Calculated properties

| Compound | Symmetry | System | measured | Method | Remark | Result |
|---|---|---|---|---|---|---|
| Al1 Co2 Si2 | P-3m1, no. 164 | vanadium incorporated on the Al sublattice, 1 in 6 | - | HSE06 | - | density of electronic states g(E) within roughly 0.4 eV on either side of the Fermi level 0.183 states/eV per atom |
| Ag1 Au2 | Pnma, no. 62 | Au_Ag⁰, 24-atom cell, Au-rich | - | PET-OMat-S (machine-learned potential) | - | E_form -0.05 eV |
| La1 Pd1 | Pnma, no. 62 | Ag_Pd, 1 in 16 | - | optPBE-vdW | - | density of electronic states g(E) within roughly 0.4 eV on either side of the Fermi level 0.785 states/eV per atom |
| C2 Mo3 N2 Ta1 | P-6m2, no. 187 | (11-20) face, 4.3 Å film | - | r²SCAN+SOC | - | density of electronic states g(E) within roughly 0.2 eV on either side of the Fermi level 0.608 states/eV per atom |
| Ni8 Si2 Zn1 | Immm, no. 71 | (010) face, 9.3 Å film | - | HSE06 | - | density of electronic states g(E) within roughly 0.2 eV on either side of the Fermi level 0.384 states/eV per atom |
| C1 F1 Sr1 | C2/m, no. 12 | - | - | LDA | - | ΔHf -2.11 eV atom⁻¹ |
| ordered Ba₂Ga₃Al₄Si₀.₅Ge₀.₅ | I-42m, no. 121 | - | - | MACE-MPA-0 (machine-learned potential) | - | isotropic shear modulus μ (Hill approximation) 27.30 GPa; E_Hill 69.72 GPa; highest Γ-point phonon frequency of the simulation cell 272.4 cm^-1; Ba₂Ga₃Al₄Ge–Ba₂Ga₃Al₄Si mixing energy (P-4m2 endmembers as reference) -0.836 meV atom⁻¹; Voigt-Reuss-Hill Poisson ratio ν_VRH 0.277; speed of sound (longitudinal, polycrystalline) 4.378 km s⁻¹ |
| hexagonal GeO₂ | - | - | volume 13.53 Å³/atom (diffraction) | r2SCAN | - | volume per atom 13.6 Å³ per atom |
| YSc3Cu4 | P4/mmm | Zr substituting for Sc (site 3 of 3), 1 in 12 | - | PBEsol | doubtful: the average over energy may be far from the value at the Fermi level itself, and can even change the other way | density of electronic states g(E) within roughly 0.4 eV on either side of the Fermi level 0.849 states/eV per atom |
| In4SeS3 | P1 | - | - | r²SCAN+D4 | doubtful: it includes the strain energy of another functional's geometry | InSe–InS mixing energy (C2/m endmembers as reference) 3.705 meV atom⁻¹ |
| Mo5 Ta3 | Im-3m, no. 229 | W_Mo (next to 8 Mo), 1 in 20 | - | r²SCAN+SOC | - | density of electronic states g(E) within roughly 0.4 eV on either side of the Fermi level 0.551 states/eV per atom |
| Fe1 Pt5 | P4/mmm, no. 123 | (110) face, 7.7 Å film | - | PBEsol | - | mean nearest-neighbour distance 2.648 Å; slab thickness between the outermost nuclei 5.779 Å; closest atom–atom distance 2.558 Å |
| ordered Sn₀.₅Ge₀.₅Se₀.₅Te₀.₅ | Pm, no. 6 | V_Ge⁰, 32-atom cell | - | PBEsol | - | mean outward relaxation of the nearest neighbours around the defect 0.416 Å; displacement d_max of the most displaced host atom 0.416 Å |
| Al3 Ir1 Pt1 W3 | P3, no. 143 | - | - | PBEsol | - | ΔHf -0.13 eV atom⁻¹ |
| In1 Pd1 U1 | P-62m, no. 189 | (10-10) face, 12.4 Å film | - | LDA | - | density of electronic states g(E) within roughly 0.2 eV on either side of the Fermi level 2.461 states/eV per atom; spin polarization near the Fermi level 73.54 %; maximum site-projected spin moment 2.230 μ_B |
| C1 In1 Zr3 | Cmcm, no. 63 | Sn_In, 1 in 6 | - | WC | - | density of electronic states g(E) within roughly 0.4 eV on either side of the Fermi level 0.673 states/eV per atom |